Simulation summary

Formula & Space group & System & Functional & Remark & Highest phonon wavenumber at q = 0 (without LO–TO splitting) [cm-1] & experiment \\
\hline
MgS2TeZn2 & P3m1 & - & r2SCAN & without LO-TO splitting & 344 & - \\
Al8As3PSb4 & R3m & - & PBEsol & without LO-TO splitting & 423 & - \\
CN2Ta3 & Amm2 & - & r2SCAN & without LO-TO splitting & 754 & - \\
AgF6GaSn & P3 & - & PBEsol & without LO-TO splitting & 500 & - \\
Cd2SeTe3Zn2 & Cm & - & PBEsol & without LO-TO splitting & 185 & - \\
AsBaISr & R3m & using the BaSrSbI cell parameters & PBEsol & without LO-TO splitting & 127 & - \\
AlCuSe4Sn & I-4 & under biaxial strain of +1% in the (001) plane & LDA & without LO-TO splitting & 350 & - \\
BaSrCu2Si2 & P-3m1 & - & PBEsol & without LO-TO splitting & 293 & - \\
aluminium monosulfide & Fmm2 & - & LDA & without LO-TO splitting & 507 & - \\
AlAs3Ga4N2 & C2 & - & r2SCAN & without LO-TO splitting & 586 & - \\
BaO & F-43m & - & r2SCAN & without LO-TO splitting & 263 & BaO (Fm-3m): highest zone-centre phonon 146 cm⁻¹ (infrared TO mode) \\
PbSi3Ge4 & R3m & - & r2SCAN & without LO-TO splitting & 393 & - \\
Ag2CuSiTe4 & I-42m & +3% strain along the [001] axis, no transverse cell relaxation & r2SCAN & without LO-TO splitting & 311 & - \\
PbSi2Sn3 & Imm2 & using the Sn3GeSi2 cell parameters & r2SCAN & without LO-TO splitting & 364 & - \\
CaCuO2 & P4/mmm & - & SOGGA & without LO-TO splitting & 608 & CaCuO2 (infinite-layer, P4/mmm): highest zone-centre phonon 573 cm⁻¹ (film, 300 K, infrared reflectivity) \\
B3Ga2P5 & Imm2 & - & PBEsol & without LO-TO splitting & 729 & - \\
Al2GaInN4 & I-42m & - & PBEsol & without LO-TO splitting & 659 & - \\
Al5CuTi4 & P-6m2 & - & MACE-MPA-0 (machine-learned potential) & without LO-TO splitting & 265 & - \\
strontium hafnium oxide & Cmcm & - & PBEsol & without LO-TO splitting & 810 & - \\
As2BaIr2 & I4/mmm & - & PBEsol & without LO-TO splitting & 262 & - \\
LaNbO6Sr2 & Fm-3m & - & r2SCAN & without LO-TO splitting & 844 & - \\
Br5HfIRb2 & I4mm & - & r2SCAN & without LO-TO splitting & 200 & - \\
ordered W0.25Mo0.75 & Immm & - & PBEsol & without LO-TO splitting & 268 & - \\
chromium silicon tritelluride & R-3 & +1.6% [1-100] uniaxial strain & rVV10 & without LO-TO splitting & 483 & CrSiTe3 (R-3): highest zone-centre phonon 518 cm⁻¹ (at a low temperature, by Raman spectroscopy, on a single crystal) \\
FeOSc3 & Pm-3m & under biaxial strain of -1.5% in the (111) plane & PBEsol & without LO-TO splitting & 522 & - \\
SSe3TeZn5 & Cm & under biaxial strain of +1% in the (001) plane & PBEsol & without LO-TO splitting & 303 & - \\
RbMgBi & P4/nmm & -2.25% biaxial strain in the (110) plane & PET-OMat-S (machine-learned potential) & without LO-TO splitting & 233 & - \\
Al4InPSb4 & R3m & - & r2SCAN & without LO-TO splitting & 419 & - \\
Al3MgO & Pm-3m & - & r2SCAN & without LO-TO splitting & 261 & - \\
Cr2V & Fd-3m & using the NbCr2 cell parameters & PBEsol & without LO-TO splitting & 389 & - \\
AlBaMgSn2 & I-4m2 & - & PBEsol & without LO-TO splitting & 238 & - \\
GaAl2Sb3 & I-4m2 & at 0.5 GPa & r2SCAN & without LO-TO splitting & 344 & - \\